According to vdW-DF-cx, antifluorite K2S has a lattice constant a of 7.374 Å. In the lab, K2S (Fm-3m) shows a = 7.39 Å (fluorite, X-ray diffraction). According to r2SCAN+rVV10, corrected for spin-orbit coupling, Cs2In2(Te4O10)(TeO3)2 (P-1) has a computed band gap of 3.50 eV. According to BLYP, V4O7 (P-1, triclinic) has a spin moment of V of 1.29 μB. At the HSE06+D3 level, cubic Cu3N (remark: without LO-TO splitting) shows a highest zone-center phonon frequency of 709 cm⁻¹. Experimentally, Cu3N (cubic anti-ReO3, Pm-3m) has a highest zone-centre phonon of 629.1 cm⁻¹ (film, FTIR reflectivity and transmissivity). At the BLYP level, HgSb4S8 (C2/c, monoclinic) (remark: it relaxed far from the starting structure) shows a volume of 35.2 Å³ per atom. Experiment gives it a volume of 24.06 Å³/atom (diffraction). According to HSE06 hybrid DFT, Y3Fe5O12 (Ia-3d) (on the HSE06+D3 structure) (remark: of the electrons alone, at long wavelengths) has a refractive index of 2.15 and a birefringence of 0.000. When Y3Fe5O12 (Ia-3d) is measured, the refractive index is 2.22 (single crystal, at 1153 nm). According to an optimally tuned hybrid with spin-orbit coupling, Cs2Hg3S4 (Ibam) (on the r2SCAN+rVV10 structure) has a computed least direct gap of 3.36 eV. Experimentally, Cs2Hg3S4 (Ibam) has a band gap of 2.8 eV. At the HSEsol level, LiBaF3 (Pm-3m, cubic) shows an electronic permittivity of 2.49.